{"compound": "NbMoS4", "space_group": "Cm", "method": "rVV10", "density of states within about 0.4 eV of the Fermi energy [states/eV per atom]": 0.548}
{"compound": "Cl1 H4 Rb5", "space_group": "#139", "system": "(001) surface, 12.4-Å-thick slab", "method": "DFT (r2SCAN)", "calculated band gap [eV]": 3.22}
{"compound": "MgZnO2 (magnesium zinc oxide)", "system": "(11-20)-oriented slab, approx. thickness: 8 Å, orientation: {110} (parent cubic basis), substitution: Sn for outermost Zn", "method": "PBE+D3(BJ)", "EA [eV]": 2.56}
{"compound": "TaTe2 (tantalum ditelluride)", "space_group": "#166", "system": "isolated sheet, 2 ML", "method": "DFT-PBE", "calculated band gap [eV]": 0.00, "experimental value": "bulk TaTe2 (C2/m): band gap 0 eV (metallic, no gap)"}
{"compound": "Sn3GeSi2N8", "space_group": "Pm", "system": "neutral N vacancy (site 4 of 8), 28-atom cell", "method": "DFT (r2SCAN)", "calculated occupied-unoccupied gap [eV]": 0.000}
{"compound": "Ag2 Ga2 S1 Se3", "space_group": "#5", "method": "PET-MAD-S 1.6 (machine-learned potential)", "volume per atom [A^3/atom]": 23.9}
{"compound": "Nb1 Se7 Ta1 Te1 W2", "space_group": "#8", "method": "DFT (LDA)", "remark": "doubtful: it includes the strain energy of another functional's geometry", "formation energy from the elements [eV per atom]": -0.65}
{"compound": "WMo2Si6 (tungsten molybdenum silicide)", "system": "(001)-oriented slab, thickness ≈ 10 Å, indexed as {100} in the underlying tetragonal cell", "method": "DFT-PBEsol", "work function [eV]": 4.84}
{"compound": "Nb-W-Mo compound NbW2Mo", "space_group": "#47", "system": "tantalum substituting for niobium, dopant: Ta, 25%", "method": "DFT-PBE", "density of states within about 0.4 eV of the Fermi energy [states/eV per atom]": 0.458}
{"compound": "Co-Ni-Cu compound CoNiCu", "space_group": "#44", "method": "optB88-vdW", "density of states within about 0.2 eV of the Fermi energy [states/eV per atom]": 1.229, "average Fermi velocity [10⁵ m/s]": 2.254, "spin polarization P close to the Fermi level [%]": -74.15, "largest local magnetic moment (spin contribution) [μ_B]": 1.596}
{"compound": "As1 Ga3 P1 Sb1", "space_group": "#156", "system": "(11-20) surface, 6.1-Å-thick slab", "method": "DFT-PBEsol", "EA [eV]": 4.85}
{"compound": "Al2 As2 B3 P3", "space_group": "#8", "method": "DFT-PBEsol", "formation energy from the elements [eV per atom]": -0.16}
{"compound": "MgZnBr4 (magnesium zinc bromide)", "space_group": "#10", "system": "isolated sheet, 1 ML", "method": "PBE+D4", "remark": "doubtful", "average electron effective mass [mₑ]": 0.51}
{"compound": "Ge1 Te1 Zr1", "space_group": "#129", "system": "selenium substituting for tellurium, 1 out of 8", "method": "DFT-PBE", "remark": "doubtful", "lattice constant c [Å]": 8.798}
{"compound": "Al4 Ga1 P2 Sb3", "space_group": "#160", "system": "(11-20) surface, 8.3-Å-thick slab", "method": "DFT-PBEsol", "IP [eV]": 5.02}
{"compound": "tetragonal titanium hydride", "system": "(101) surface, 7.6-Å-thick slab", "method": "DFT-PBE", "work function [eV]": 4.12}